DFT results

intermetallic YRu in No. 221, -0.75% uniaxial strain along [111]; r²SCAN; volume: 19.5 Å³/atom
CO2 in Pa-3, +1.5% uniaxial strain along [110]; HSE06+D3; volume: 15.4 Å³/atom [experiment: unstrained CO2 (Pa-3): volume = 14.82 Å³/atom (150 K, diffraction)]
intermetallic Sr₂PtAl in No. 160, -1.2% biaxial strain in the (0001) plane; HSE; volume: 33.8 Å³/atom
Ag₂GeS₂Te in No. 44; HSE; volume: 25.5 Å³/atom